Computed values

Crystal & Symmetry & Method & Cell volume per atom [A^3/atom] & observed \\
\hline
MgZrMn$_4$ & F$\bar{4}$3m & r²SCAN & 17 & - \\
Cs$_3$Sm$_2$DySe$_6$ & C2/m & r²SCAN+rVV10 & 33 & - \\
YFe5P3 & Pnma & r²SCAN & 13 & - \\
ordered AuBr$_{1.5}$Cl$_{0.5}$ & P$\bar{1}$ & r²SCAN+rVV10 & 27 & - \\
CaLaPd2Zn2 & P-3m1 & r²SCAN & 22 & - \\
BaLaNi$_4$Si$_2$ & P$\bar{6}$m2 & r²SCAN & 19 & - \\
YbB4O7 & Pmn21 & r²SCAN & 8 & - \\
Bi$_2$Cu$_2$ScO$_4$Se$_2$ & I4/mmm & r²SCAN+rVV10 & 16 & - \\
PuPtGeH & P$\bar{6}$m2 & r²SCAN & 16 & - \\
Ca$_6$PtAs$_2$ & P$\bar{6}$2m & r²SCAN+rVV10 & 26 & - \\
NaAg2UCl8 & P-1 & r²SCAN+U & 28 & - \\
SrMg$_2$Ge & P4/nmm & r²SCAN & 26 & - \\
YZn$_2$Ga$_2$ & I4/mmm & r²SCAN & 18 & - \\
C$_{16}$H$_{15}$N$_3$O$_2$S & P$\bar{1}$ & r²SCAN+rVV10 & 10 & - \\
Pd$_4$Pt & I4/m & r²SCAN & 15 & - \\
La$_4$As$_2$SeS & Imma & r²SCAN+rVV10 & 28 & - \\
Mg$_2$Cr$_3$O$_8$ & P$\bar{1}$ & r²SCAN+U & 10 & - \\
Bi$_2$ThO$_4$Se & P4/mmm & r²SCAN & 17 & - \\
Zn$_2$MnCl$_6$ & C2/c & r²SCAN+U+rVV10 & 23 & - \\
Nb$_6$NiAl$_2$ & P$\bar{6}$2m & r²SCAN & 17 & - \\
Pb$_3$GeBr$_8$ & R$\bar{3}$m & r²SCAN+rVV10 & 34 & - \\
Cu$_2$Br$_3$ & Imm2 & r²SCAN+rVV10 & 24 & - \\
YRhZn$_4$ & F$\bar{4}$3m & r²SCAN & 15 & - \\
NiInNbSe$_3$ & P2$_1$/m & r²SCAN & 23 & - \\
NiAuBi$_3$ & P2$_1$/m & r²SCAN+rVV10 & 24 & - \\
Ba$_2$NiPd & R3m & r²SCAN+rVV10 & 35 & - \\
K2PtI6 & P4/mnc & r²SCAN+rVV10 & 37 & volume = 37.90 Å³/atom (diffraction) \\
YSc$_7$ & Immm & r²SCAN & 26 & - \\
Cs4NaPu3O12 & Im-3m & r²SCAN & 17 & - \\
Ca$_2$YbNbO$_6$ & Pc & r²SCAN & 13 & - \\
Ca$_4$PtAu$_3$ & Pmm2 & r²SCAN & 25 & - \\
Ba$_3$CoC$_4$ & C2/m & r²SCAN & 21 & - \\